Calculated properties

potassium hafnium oxide (K₂HfO₃) (space group P6₃/mcm) | hybrid DFT (HSE06) | calculated band gap 4.53 eV
TlSeH (space group P4/nmm) | G0W0 with spin-orbit coupling | calculated band gap 1.75 eV
Li2MoO4 (space group Fd-3m) | DFT (r2SCAN) | calculated band gap 4.37 eV
magnesium indium chloride (MgInCl₃) (space group Pm3̄m) | hybrid DFT (HSE06) | calculated band gap 4.35 eV
thallium radium tantalum oxide (TlRa₂TaO₆) (space group Fm3̄m) | DD-r2SCANH with spin-orbit coupling | calculated band gap 4.10 eV
BiB₃O₆ (space group Pca2₁) | hybrid DFT (HSE06) | calculated band gap 5.37 eV; vs measured: BiB3O6 (C2): band gap 4.55 eV (single crystal)
SbAs (space group P6₃mc) | DD-RSH-CAM with spin-orbit coupling | calculated band gap 1.17 eV; vs measured: SbAs (R3m): band gap 0 eV (metallic, no gap)
SrReN3 (space group R3c) | DFT (r2SCAN) | calculated band gap 0.86 eV